{"compound": "rhombohedral RaSrBr₄", "space_group": "R3̄m, no. 166", "method": "LDA+SOC", "calculated band gap Eg [eV]": 3.70}
{"compound": "GaAl3P3Sb", "space_group": "Cm", "system": "-2% uniaxial strain along [010]", "method": "r2SCAN", "remark": "without LO-TO splitting", "ω_max(Γ) [cm-1]": 426}
{"compound": "rhombohedral La₂PtSe", "space_group": "R3̄m, no. 166", "method": "HISS", "calculated band gap Eg [eV]": 0.00}
{"compound": "trigonal Sn₃Ge₈Pb", "space_group": "P3m1, no. 156", "system": "-0.75% biaxial strain parallel to (112̄0)", "method": "MACE-MPA-0 (machine-learned potential)", "atomic volume [Å3/atom]": 27.4}
{"compound": "FrNiH", "space_group": "Cmcm", "method": "PET-MAD-S 1.6 (machine-learned potential)", "atomic volume [Å3/atom]": 24.6}
{"compound": "alpha-B", "space_group": "R-3m", "system": "at 10 GPa", "method": "r2SCAN", "atomic volume [Å3/atom]": 6.9, "experiment": "B (R-3m) at ambient pressure: volume 7.32 Å³/atom (diffraction)"}
{"compound": "rhombohedral Cd₂HgMg₂S₅", "space_group": "R3m, no. 160", "method": "GAM", "average electron effective mass [mₑ]": 0.19}
{"compound": "rhombohedral Sc₂PO", "space_group": "R3̄m, no. 166", "method": "r2SCAN", "electronic density of states near the Fermi level (within about 0.2 eV) [states/eV per atom]": 0.343, "Fermi-surface average of vF [10⁵ m/s]": 5.634, "Drude ħω_p (rms average over x, y and z) [eV]": 4.741, "ħω_p,ab [eV]": 4.415, "intraband plasma energy for polarisation parallel to the c axis [eV]": 5.334, "mean ρ0 × λ over crystal directions [10⁻¹⁶ Ω m²]": 13.57}
{"compound": "cubic KYRuH₆", "space_group": "F4̄3m, no. 216", "method": "MACE-MPA-0 (machine-learned potential)", "speed of sound (longitudinal, polycrystalline) [km s⁻¹]": 5.091, "transverse sound velocity vt of the polycrystalline aggregate [km s⁻¹]": 2.825, "elastic Debye temperature θD [K]": 423.5}
{"compound": "MgTaRu2", "space_group": "P4/mmm", "method": "r2SCAN", "unit-cell edge length a [Å]": 3.128, "c lattice constant [Å]": 6.255, "density [g/cm3]": 11.05, "mean nearest-neighbour distance [Å]": 2.692}
{"compound": "tetragonal NbPdSi", "space_group": "I4mm, no. 107", "method": "PBEsol", "C13 [GPa]": 157.7, "C33 [GPa]": 297.1, "C44 [GPa]": 95.06, "Drude ħω_p (rms average over x, y and z) [eV]": 4.023, "ħω_p,ab [eV]": 4.546, "intraband plasma energy for polarisation parallel to the c axis [eV]": 2.687}
{"compound": "rock-salt ZnO", "space_group": "Fm-3m", "system": "+1% uniaxial strain along [001]", "method": "AM05", "calculated band gap Eg [eV]": 0.88, "experiment": "unstrained ZnO (phase not stated): band gap 3.35 eV (bulk literature value)"}